Calculated properties

| compound | symmetry | system | functional | remark | result | observed |
|---|---|---|---|---|---|---|
| PtCu4 | R-3m | - | r2SCAN meta-GGA | - | a-axis lattice constant 2.636 Å; c 31.25 Å; ρ_calc 11.91 g cm⁻³; nearest-neighbor distance averaged over all atoms 2.535 Å; distance from copper to the closest atom in its first coordination shell 2.509 Å; longest Cu–X distance (X = first-shell neighbor) 2.678 Å | - |
| W2Mo2SeTe7 | P3m1 | - | rev-vdW-DF2 | - | m_e* 0.58 m₀ | - |
| TaNb5As2P4 | Imm2 | - | DFT (PBEsol) | - | a-axis lattice constant 3.354 Å; unit cell dimension b 3.358 Å; c 34.23 Å; ρ_calc 7.920 g cm⁻³; nearest-neighbor distance averaged over all atoms 2.531 Å; distance from niobium to the closest atom in its first coordination shell 2.511 Å | - |
| HfMn3Fe3SiGe5 | P2 | (100) biaxial strain, ε = +0.8% | DFT (PBEsol) | - | density of states N(E) averaged over approximately E_F ± 0.4 eV 0.681 states/eV per atom; spin polarization P close to the Fermi level -23.89 %; largest single-site spin moment (m_max) 1.829 μB; total energy per atom referenced to zero strain 1.995 meV/atom; average in-plane normal stress (+ tensile, − compressive) 2.971 GPa | - |
| TaNbAs2 | Pmm2 | - | optB88-vdW | - | mean atomic volume 18.0 Å³/atom | - |
| Ca2CoCrO5 | Cc | - | r2SCAN meta-GGA | - | magnetization M 0.00 μ_B/atom | - |
| LiF2H | R-3m | (0001) biaxial strain, ε = -1% | DFT (PBE) | without LO-TO splitting | highest optical phonon frequency at Γ 1644 cm-1 | - |
| Al2AsP | P3m1 | P3m1 order with 33% unlike pairs | PBE+D3(BJ) | doubtful: it includes the strain energy of another functional's geometry | total energy with respect to the P3m1 configuration with 17% unlike-atom pairs 0.056 meV/atom | - |
| IrTe2 | P-3m1 | - | DFT (PBE) | - | mean atomic volume 25.1 Å³/atom | IrTe2 (C2): volume 23.77 Å³/atom (100 K, diffraction) |
| NbWTe4 | - | sheet, +3% biaxial strain in its plane | r2SCAN meta-GGA | doubtful: the average over energy may be far from the value at the Fermi level itself, and can even change the other way | density of states N(E) averaged over approximately E_F ± 0.2 eV 0.568 states/eV per atom | - |
| BaCu2PCl | I4mm | - | DFT (PBE) | - | heat of formation -0.82 eV per atom | - |
| Fe6PtNi | P4/mmm | (001) biaxial strain, ε = +2% | PET-OMat-S (machine-learned potential) | doubtful: it relaxed to a cell whose proportions differ from the given one's by over 8% | mean atomic volume 12.3 Å³/atom | - |
| Pd2Ni2GeSi3 | Pm | - | MACE-MPA-0 (machine-learned potential) | - | polycrystalline shear modulus in the Voigt-Reuss-Hill approximation 61.56 GPa; Hill-averaged Young's modulus 162.4 GPa; Hill-averaged Poisson ratio 0.320; polycrystalline longitudinal sound velocity 5.636 km s⁻¹; transverse elastic wave velocity in the polycrystal 2.902 km s⁻¹; elastic-constant Debye temperature T_D 403.0 K | - |
| Ga5PAs4 | R3m | (0001) biaxial strain, ε = +1.5% | r2SCAN meta-GGA | - | mean atomic volume 22.8 Å³/atom | - |
| Zr2Ag | I4/mmm | uniaxial strain ∥ [100]: +1% | LDA (VWN) | - | density of states N(E) averaged over approximately E_F ± 0.2 eV 0.616 states/eV per atom; average Fermi velocity 4.074 10⁵ m/s | - |
| CdZnSn2O6 | R3 | (0001) biaxial strain, ε = -0.5% | DFT (PBE) | - | m_e* 0.17 m₀ | - |
| Ta2O5 | Pmmn | (100) biaxial strain, ε = +1.5% | DFT (PBEsol) | - | total energy per atom referenced to zero strain 6.865 meV/atom; average in-plane normal stress (+ tensile, − compressive) 5.310 GPa | - |
| 4H-SiC | - | +2.25% biaxial (0001) strain at constant perpendicular cell length | non-SCC DFTB (tight binding) | without LO-TO splitting | highest optical phonon frequency at Γ 755 cm-1 | unstrained SiC (3-layer polytype, F-43m): highest zone-centre phonon 795 cm⁻¹ (Raman) |
| Ga2Al2SnO8 | C2/m | +1% uniaxial strain along [001] | DFT (PBE) | - | harmonic mean of the directional hole effective masses 2.899 m₀; total energy per atom referenced to zero strain 0.736 meV/atom; σ (uniaxial, tension positive) 2.224 GPa | - |
| Si2GeSn | P-4m2 | +2% biaxial strain in the (001) plane | MS2 | - | total energy per atom referenced to zero strain 7.528 meV/atom; average in-plane normal stress (+ tensile, − compressive) 2.507 GPa | - |
| Ni2InAl | P4/mmm | - | PW91 | doubtful: it includes the strain energy of another functional's geometry | heat of formation -0.30 eV per atom | - |
| Ge5Si3 | Cm | (001) biaxial strain, ε = -3% | GFN1-xTB (tight binding) | - | computed energy gap 0.00 eV | - |
| Na3ScF2I4 | I4/mmm | - | PET-MAD-S 1.6 (machine-learned potential) | - | lowest zone-center optical phonon frequency (negative if imaginary) -71.94 cm-1 | - |
| ZnZrSb2 | R3m | on the lattice of ZnTiSb2 | DFT (PBE) | doubtful: the gap is so narrow that the bands may be inverted | m_e* 0.83 m₀ | - |